Calculated properties

CaIrO3 (Cmcm) | DFT (r2SCAN) (remark: doubtful: it includes the strain energy of another functional's geometry) | enthalpy of formation: -1.90 eV per atom
tetralithium silicate (Li₄SiO₄) (Cmcm, no. 63) | MACE-MPA-0 (machine-learned potential) | average volume per atom: 9.5 Å3/atom
zirconium disulphide (ZrS₂) (P3̄m1, no. 164), neutral interstitial Cu atom (Cuᵢ), -4.5% biaxial (0001) strain, 27-atom supercell, S-rich conditions | PET-OMat-S+D3(BJ) (machine-learned potential) | formation enthalpy: -0.33 eV
BiSbSTe₂ (R3m, no. 160) | PBE+D3(BJ) | me*: 0.24 mₑ
Sc₂SeTe₂ (R3̄m, no. 166), 2D form, 1 monolayer | optB88-vdW | VBM depth below vacuum: 5.28 eV
(001)-oriented rutile-type tungsten(IV) oxide surface, 6.7 Å thick layer | DFT (PBE) (remark: doubtful) | D(E) averaged from about 0.2 eV below to about 0.2 eV above EF: 0.151 states/eV per atom
ordered Mg₀.₈Zn₀.₂O (Immm, no. 71) | DFT (PBEsol) | average volume per atom: 9.4 Å3/atom
niobium monophosphide (NbP) (I4₁md, no. 109), (110)-oriented surface, 5.9 Å thick layer | DFT (PBE) (remark: doubtful: it includes the strain energy of another functional's geometry) | surface formation energy: 2.13 J/m2
breithauptite (nickel monoantimonide) (P6₃/mmc, no. 194) | CHGNet 0.3.0 (machine-learned potential) | average volume per atom: 17.6 Å3/atom; vs measured: volume 17.22 Å³/atom (diffraction)
Zn4Se3S (P-43m) | revPBE (remark: doubtful: it includes the strain energy of another functional's geometry) | excess enthalpy over a mechanical mixture of F4̄3m ZnS and F4̄3m ZnSe: 7.247 meV per atom
PbGe4C5 (R3m) | PET-OMat-S (machine-learned potential) | enthalpy of formation: 0.68 eV per atom
LiAlW2O8 (P2) | DFT (PBE) | lattice constant a: 4.590 Å | unit cell dimension b: 5.656 Å | lattice constant c: 4.894 Å | calculated density: 6.922 g/cm³ | average nearest-neighbor distance: 1.873 Å | average distance d_avg from Al to the 6 nearest atoms: 1.944 Å
SiO2 (I41/amd) | PW91 | me*: 0.42 mₑ; vs measured: SiO2 (amorphous): electron mass 0.5 m_e (film, tunnelling effective mass, thermally grown thin oxide, Fowler-Nordheim tunnelling)
Ga₂AlN₃ (Cm, no. 8), neutral Ga vacancy defect (v(Ga)) (site 4 of 4), 24-atom simulation cell, with respect to the elemental phases | DFT (PBE) (remark: doubtful: it includes the strain energy of another functional's geometry) | formation enthalpy: 7.16 eV
WMoO6 (P4mm), neutral O vacancy (next to 1 Mo), 32-atom cell | WC (remark: doubtful) | total spin moment per cell: 0.457 μ_B | largest single-site spin moment (m_max): 0.135 μ_B
(100)-oriented Ga₂AlAsSb₂ surface (Imm2, no. 44), 8.5 Å thick layer | DFT (PBEsol) | CBM depth below vacuum: 4.19 eV